First-principles data

Task: estimate the DFT (PBE) result for the point defect Vac_Mn^× in MnSiO4 (Cmmm, No. 65) (36-atom supercell).
Answer: average outward relaxation of the first-neighbor shell around the defect 0.085 angstrom and greatest distance moved by any host atom 0.167 angstrom

Task: estimate the PBE+D3(BJ) result for the WZ GaAs(10-10) surface (thickness t = 13.8 Å).
Answer: ionization potential (IP) 4.86 eV
In the lab, GaAs (F-43m) shows an ionisation energy of 5.5 eV (sum of gap and electron affinity).

Q: What does PET-OMat-S (machine-learned potential) give for a neutral Sn vacancy (site 2 of 2) in SnC (P63mc) (32-atom cell, C-rich)?
A: The E_form is 7.33 eV.

Q: What does DFT (PBEsol) give for the Gd2O2Se(10-11) surface (P-3m1, No. 164) (thickness t = 12.0 Å)?
A: The ⟨d_NN⟩ is 2.337 angstrom, the geometric slab thickness excluding atomic radii is 10.70 angstrom and the separation of the closest pair of atoms is 2.096 angstrom.

Q: What does DFT (PBEsol) give for the (11-20) surface of TaWC (P3m1) (4.6 Å film)?
A: The DOS within ~0.2 eV of E_F is 0.827 states/eV per atom.

Q: What does rev-vdW-DF2 give for SbVSe4 (P-6m2, No. 187) (at a (0001) biaxial strain of +2%, indices referred to the ordered structure's axes)?
A: The a-axis length is 3.538 angstrom and the lattice constant c is 12.97 angstrom.

Task: estimate the HSE06 hybrid DFT result for the (010) surface of SiGe (Imm2) (6.5 Å film, hydrogen-capped).
Answer: calculated min. direct gap 1.813 eV

Task: estimate the DFT (PBE) result for the Au(311) surface (thickness t = 3.7 Å).
Answer: work function φ 5.21 eV
Measurements on Au (Fm-3m) find a work function of 5.1 eV (photoelectric).

Q: What does DFT (PBEsol) give for the Ti2VN3(110) surface (I4/mmm, No. 139) (thickness t = 8.3 Å)?
A: The DOS within ~0.2 eV of E_F is 0.595 states/eV per atom.

Q: What does DFT (PBE) give for Ca12N4As3P (Pm)?
A: The directional harmonic mean hole mass ⟨1/m_h*⟩⁻¹ is 0.298 m_e and the energy of mixing ΔE_mix (reference states: Ca3NAs and Ca3NP, both in space group Pnma) is 1.920 meV/atom.

Task: estimate the r2SCAN meta-GGA result for the MgGeO3(001) surface (C2/m, No. 12) (thickness t = 5.7 Å) (remark: doubtful: it includes the strain energy of another functional's geometry).
Answer: specific surface energy 1.21 J m-2

Q: What does DFT-LDA give for the ordered Ga0.5Al0.5N(11-20) surface (R-3m, No. 166) (thickness t = 8.8 Å) (remark: doubtful: it includes the strain energy of another functional's geometry)?
A: The specific surface energy is 2.64 J m-2.

Task: estimate the PBE+D3(BJ) result for ordered Mg0.75Cd0.25O (Pm-3m, No. 221).
Answer: polycrystalline shear modulus in the Voigt-Reuss-Hill approximation 94.96 GPa, VRH-averaged elastic modulus E 234.1 GPa, energy of mixing ΔE_mix (reference states: CdO and MgO, both in space group Fm-3m) 126.4 meV/atom, Poisson's ratio (Hill) 0.233, longitudinal sound velocity v_l (polycrystalline) 7.541 km s⁻¹ and transverse acoustic velocity v_T in polycrystalline form 4.451 km s⁻¹

Q: What does DFT-LDA give for Sn2Ge2TeSe3 (Pm, No. 6)?
A: The energy of mixing ΔE_mix (reference states: SnGeSe2 and SnGeTe2, both in space group Pmn21) is 0.790 meV/atom.

Q: What does DFT (PBE) give for Pb substituting for Al in AlGaO3 (P-1) (1 in 6) (remark: doubtful: it includes the strain energy of another functional's geometry)?
A: The substitution energy E_sub is 7.33 eV.

Task: estimate the PET-OMAD-S (machine-learned potential) result for the point defect Se_C in Ti2HfCN2 (I4/mmm, No. 139) (1/5 substitution).
Answer: substitution energy E_sub 3.41 eV

Q: What does DFT (PBEsol) give for Zn2TeSe (Pmc21)?
A: The calculated E_gap is 1.03 eV.
When ZnSe0.5Te0.5 (alloy, F-43m) is measured, the band gap is 2.12 eV.

Q: What does DFT (PBE) give for Lu substituting for Hf in HfTaNbC3 (P3m1) (1 in 4) (remark: doubtful)?
A: The substitution energy E_sub is 0.74 eV.

Task: estimate the SevenNet-0 (machine-learned potential) result for the point defect Zn_Cd^× (site 1 of 3) in ordered Zn0.25Cd0.75S (Cm, No. 8) (32-atom supercell, referenced to the pure elements).
Answer: E_form -0.26 eV

Q: What does r2SCAN meta-GGA give for the (11-20) surface of Mg2SSe (R-3m) (3.8 Å film)?
A: The E_vac − E_CBM is 3.16 eV.

Q: What does r2SCAN meta-GGA give for the point defect Vac_Ni^× (site 1 of 2) in ordered NiGe0.5Si0.5 (P2_1/m, No. 11) (32-atom supercell, referenced to the pure elements) (remark: doubtful: it includes the strain energy of another functional's geometry)?
A: The E_form is 1.82 eV.

Task: estimate the PET-MAD-S 1.6 (machine-learned potential) result for ordered Si0.5Ge0.25Sn0.25 (R3m, No. 160).
Answer: formation energy per atom 0.11 eV/atom

Q: What does DFT (PBE) give for the (11-20) surface of Mg2Hg2S3Se (R3m) (10.5 Å film)?
A: The E_vac − E_CBM is 4.53 eV.

Task: estimate the DFT (PBEsol) result for the (0001) surface of hcp Sc (P63/mmc) (5.1 Å film).
Answer: calculated E_gap 0.00 eV
In the lab, bulk Sc (P63/mmc) shows a band gap of 0 eV (a metal, no gap).

Task: estimate the DFT (PBEsol) result for the orthorhombic KCNS(010) surface (thickness t = 13.1 Å).
Answer: ionization potential (IP) 5.96 eV

Q: What does DFT (PBEsol) give for the point defect Pt_Pd (next to 2 Ag, 4 Au and 6 Pd) in Pd2AuAg (P2/m, No. 10) (1/16 substitution)?
A: The DOS within ~0.4 eV of E_F is 0.566 states/eV per atom.

Q: What does r2SCAN meta-GGA give for the (010) surface of GeSc2SeTe3 (Imm2) (5.8 Å film)?
A: The ⟨d_NN⟩ is 2.704 angstrom, the geometric slab thickness excluding atomic radii is 3.735 angstrom and the separation of the closest pair of atoms is 2.544 angstrom.

Task: estimate the DFT (PBEsol) result for the (11-20) surface of InGaN2 (R-3m) (7.8 Å film).
Answer: calculated E_gap 0.00 eV
In experiments on In0.5Ga0.5N (alloy, wurtzite, P63mc), the band gap is 1.75 eV (film, 295 K, optical absorption).

Q: What does DFT (PBEsol) give for MgZnSi2O6 (C2/c, No. 15)?
A: The calculated E_gap is 4.00 eV.

Task: estimate the DFT (PBEsol) result for the Mg2Pt3O8(0001) surface (R-3m, No. 166) (thickness t = 9.7 Å).
Answer: specific surface energy 0.67 J m-2

Q: What does DFT (PBEsol) give for the point defect Vac_Si^× (site 1 of 3) in Si5C (I-4m2, No. 119) (30-atom supercell)?
A: The DOS within ~0.4 eV of E_F is 0.054 states/eV per atom.

Task: estimate the DFT (PBEsol) result for the point defect Na_As^× in Na3As (P6_3/mmc, No. 194) (supercell of 24 atoms, under sodium-rich conditions).
Answer: E_form 1.79 eV